According to r²SCAN, Zn6La2Ge3 (P-62m, #189) has a lattice parameter a of 7.677 angstrom and a c of 4.133 angstrom. Measurements on it find a = 7.709, c = 4.15 Å (X-ray powder diffraction).

According to r²SCAN, Pt6ScY5 (C2/m, #12) has a lattice parameter a of 8.462 angstrom, a lattice parameter b of 14.65 angstrom and a c of 4.869 angstrom.

At the r2SCAN+D3(BJ) level, Ga2TeS (Cm, #8) shows a lattice parameter a of 16.56 angstrom, a lattice parameter b of 3.864 angstrom and a c of 10.38 angstrom.

At the r²SCAN level, Al2NiO4 (Imma, #74) shows a lattice parameter a of 5.614 angstrom, a lattice parameter b of 5.727 angstrom and a c of 8.057 angstrom.

At the r²SCAN level, Hf at the Na position (next to 8 Na) in Li3Na5 (Im-3m, #229) (1 in every 20 substituted) shows a lattice parameter a of 7.844 angstrom, a mean dopant-site bond length (CN = 8) of 3.384 angstrom and a ΔV_atom/V_atom of -4.242 %.

According to r²SCAN, Ge substituting for As (next to 3 Mo and 1 Nb) in MoNbAs3 (C2/m) (1 in 18) has a lattice parameter a of 13.88 angstrom, a lattice parameter b of 3.302 angstrom, a c of 10.03 angstrom, a mean dopant-site bond length (CN = 4) of 2.611 angstrom and a ΔV_atom/V_atom of -0.527 %.

At the HSE level, Ir at the Zn position in zincblende ZnTe (1 in every 16 substituted) shows a lattice parameter a of 6.141 angstrom, a mean dopant-site bond length (CN = 4) of 2.631 angstrom and a ΔV_atom/V_atom of -0.237 %.

According to r²SCAN, MoWSi4C6 (P3m1, #156) has a lattice parameter a of 3.096 angstrom and a c of 16.17 angstrom.

According to r²SCAN, In at the Zr position in ZrTe (P-6m2, #187) (1 in every 18 substituted) has a lattice parameter a of 3.815 angstrom, a c of 3.903 angstrom, a mean dopant-site bond length (CN = 6) of 3.035 angstrom and a ΔV_atom/V_atom of 1.386 %.

According to GGA-PBEsol, Sr2UCu2S5 (C2/m) has a lattice parameter a of 12.88 angstrom, a lattice parameter b of 3.903 angstrom, a c of 9.166 angstrom, a mass density of 5.636 g cm⁻³, an average nearest-neighbor distance of 2.454 angstrom and a conventional unit cell angle β of 116.4 degrees.

According to HSE, ZnHg2CdTe4 (P-4m2, #115) has a lattice parameter a of 4.559 angstrom and a c of 12.93 angstrom.

According to r2SCAN+rVV10, As substituting for Sn in 2H-SnS2 (P-3m1) (1 in 9) has a lattice parameter a of 3.641 angstrom, a c of 5.956 angstrom, a mean dopant-site bond length (CN = 6) of 2.512 angstrom and a ΔV_atom/V_atom of -1.257 %.

According to r²SCAN, Ga3InAs2Sb2 (Cmm2, #35) has a lattice parameter a of 8.489 angstrom, a lattice parameter b of 8.518 angstrom and a c of 6.018 angstrom.

According to r²SCAN, PdPt2Co (P4/mmm, #123) has a lattice parameter a of 2.714 angstrom, a c of 7.718 angstrom, a mass density of 16.22 g cm⁻³, an average nearest-neighbor distance of 2.646 angstrom and a closest atom–atom distance of 2.623 angstrom.

According to r²SCAN, vanadium at the Cd position in HgCdMgTe3 (P-4m2, #115) (1 in every 4 substituted) has a lattice parameter a of 4.636 angstrom, a c of 19.29 angstrom, a mean dopant-site bond length (CN = 4) of 2.743 angstrom and a ΔV_atom/V_atom of -0.851 %.

At the r²SCAN level, Pt substituting for Ni (site 2 of 4) in Sc3Ni7P4 (C2/m) (1 in 14) shows a lattice parameter a of 13.95 angstrom, a lattice parameter b of 3.676 angstrom, a c of 8.602 angstrom, a mean dopant-site bond length (CN = 3) of 2.421 angstrom and a ΔV_atom/V_atom of 1.706 %.